Computed values

Calculations on Cs2CdSeSO6 (space group #160) (external pressure of 4.5 GPa) with CHGNet 0.3.0 (machine-learned potential) yield an average volume per atom of 17 Å³ per atom. Calculations on In3P2As (space group #44) with PBE+D3 yield an average volume per atom of 27 Å³ per atom. Calculations on CoNiSi4 (space group #166) (under uniaxial strain of +1.5% in the [0001] direction) with PET-OMAD-S (machine-learned potential) yield an average volume per atom of 13 Å³ per atom. Experimentally, Ta2O5 (Pmmm) has a volume of 12.73 Å³/atom (diffraction). With PBEsol, we obtain for tantalum(V) oxide (space group #65) an average volume per atom of 14 Å³ per atom. Calculations on InAl2 (space group #164) with PBE yield an average volume per atom of 20 Å³ per atom. Experimentally, unstrained FeB4 (Pnnm) has a volume of 7.28 Å³/atom (diffraction). With PET-OMAD-S (machine-learned potential), we obtain for orthorhombic iron tetraboride ((010)-plane biaxial strain: -3%) an average volume per atom of 7 Å³ per atom. With MACE-MPA-0 (machine-learned potential), we obtain for SnCd5O6 (space group #157) an average volume per atom of 17 Å³ per atom. In the lab, unstrained NbN (P-6m2) shows a volume of 10.44 Å³/atom (diffraction). Calculations on WC-type NbN (space group P-6m2) (-0.5% biaxial strain in the (0001) plane) with PET-MAD-S 1.6 (machine-learned potential) yield an average volume per atom of 11 Å³ per atom.